Simulation summary

| crystal | symmetry | case | theory | remark | result | experiment |
|---|---|---|---|---|---|---|
| Cd2Ga2O5 | R3m | - | hybrid DFT (HSE06) | - | theoretical smallest direct gap 1.471 eV; hole mass (harmonic mean over directions) 1.785 m_e | - |
| ordered In0.5Ga0.5BN2 | I-42m, #121 | - | WC | - | theoretical smallest direct gap 2.139 eV | - |
| ordered Cd0.4Hg0.4Zn0.2S | I-4m2, #119 | - | PBE0 | - | theoretical smallest direct gap 2.136 eV | - |
| AlB3N4 | P-4m2, #115 | at a pressure of 3 GPa | hybrid DFT (HSE06) | - | theoretical smallest direct gap 4.910 eV | - |
| aluminum niobate | F-43m, #216 | at a pressure of 6 GPa | hybrid DFT (HSE06) | - | theoretical smallest direct gap 6.652 eV | - |
| CdZnO2 | C222 | - | hybrid DFT (HSE06) | - | theoretical smallest direct gap 1.458 eV | - |
| ScRhZn4 | F-43m, #216 | uniaxial strain ε = -1.2% along [001] | sX-LDA | - | theoretical smallest direct gap 0.639 eV | - |
| ordered Ga0.5Al0.5Sb | Pmm2, #25 | - | DFT (r2SCAN) | - | theoretical smallest direct gap 1.009 eV | - |
| ScCoH6 | R-3m | - | DFT (r2SCAN) | - | theoretical smallest direct gap 1.434 eV | - |
| barium zirconium sulfide | C2/m, #12 | - | hybrid DFT (HSE06) | - | theoretical smallest direct gap 1.058 eV; hole mass (harmonic mean over directions) 0.536 m_e | BaZrS3 (perovskite, Pnma): band gap = 1.73 eV (direct, UV-Vis and photoluminescence) |
| LiCuSe | P-6m2, #187 | - | DFT (r2SCAN) | - | theoretical smallest direct gap 0.700 eV | - |
| Ga4BAs5 | I-4m2, #119 | same cell size and shape as Ga4BP5 | mBJ | - | theoretical smallest direct gap 0.927 eV | - |
| tellurantimony (antimony telluride) | - | +3.6% shear deformation between [1-100] and [11-20] | vdW-DF2 | doubtful: the gap is so narrow that the bands may be crossed or inverted | theoretical smallest direct gap 0.086 eV | - |
| zinc-blende beryllium oxide | - | - | evGW0@PBEsol | - | theoretical smallest direct gap 10.66 eV | BeO (P63mc): band gap = 10.6 eV |
| CaLiP | P6_3/mmc, #194 | - | hybrid DFT (HSE06) | - | theoretical smallest direct gap 2.382 eV; hole mass (harmonic mean over directions) 0.286 m_e; shear modulus (Hill average) 44.55 GPa; Young's modulus (Hill average) 104.6 GPa; elastic constant C11 127.0 GPa; elastic constant C12 28.09 GPa | - |
| CsRbPdCl4 | Pmmm | - | WC | - | theoretical smallest direct gap 1.679 eV | - |
| Rb2PdHg2Cl8 | C2/m, #12 | +0.75% shear deformation between [010] and [001] | r2SCAN+SOC | - | theoretical smallest direct gap 1.956 eV | - |
| Ag2CdGeSe2S2 | P1, #1 | - | M06 | - | theoretical smallest direct gap 2.098 eV | - |
| Be3Hg3S4Se2 | P3m1, #156 | - | hybrid DFT (HSE06) | - | theoretical smallest direct gap 0.522 eV; hole mass (harmonic mean over directions) 0.315 m_e | - |
| LaYMo2N6 | Amm2, #38 | (010) biaxial strain, ε = -0.75% | DFT (LDA) | - | theoretical smallest direct gap 1.013 eV | - |
| RbKCaH4 | I4mm, #107 | +3.6% shear deformation between [001] and [100] | RS-DDH | - | theoretical smallest direct gap 6.003 eV | - |
| ordered In0.2Ga0.2Al0.6Sb | R3m, #160 | - | HISS | - | theoretical smallest direct gap 1.043 eV | - |
| SrMg2Se3 | Immm, #71 | same cell size and shape as CaMg2Se3 | DD-r2SCANH | - | theoretical smallest direct gap 3.693 eV | - |
| RbTlInNbTe4 | I222, #23 | same cell size and shape as CsTlInNbTe4 | hybrid DFT (HSE06) | - | theoretical smallest direct gap 1.814 eV | - |
| CsZnInF6 | P312, #149 | - | hybrid DFT (HSE06) | - | theoretical smallest direct gap 6.808 eV; hole mass (harmonic mean over directions) 4.932 m_e | - |
| magnesium selenide | P4_2/mnm, #136 | - | PBEsol+D4 | doubtful: the cell's symmetry or starting geometry may have kept it from a lower structure | theoretical smallest direct gap 2.551 eV | MgSe (zincblende, F-43m): band gap = 4.0 eV |
| tetragonal zinc diphosphide | - | uniaxial strain ε = -2.25% along [001] | hybrid DFT (HSE06) | - | theoretical smallest direct gap 2.110 eV | unstrained ZnP2 (P41212): smallest direct gap = 2.46 eV (optical spectra) |
| InSnTe | R-3m, #166 | - | DFT (r2SCAN) | doubtful: the gap is so narrow that the bands may be crossed or inverted | theoretical smallest direct gap 0.112 eV | - |
| Ba4SSe3 | R-3m | on the lattice of Pb4SSe3 | MS-B86bl | - | theoretical smallest direct gap 1.775 eV | - |
| CsBaBr3 | Pnma, #62 | same cell size and shape as CsPbBr3 | AM05 | - | theoretical smallest direct gap 4.444 eV | - |
| SbSO | I4/mmm, #139 | uniaxial strain ε = -2% along [110] | hybrid DFT (HSE06) | doubtful | theoretical smallest direct gap 1.149 eV | - |
| RbCuCl2 | P4/nmm, #129 | - | hybrid DFT (HSE06) | - | theoretical smallest direct gap 3.457 eV | - |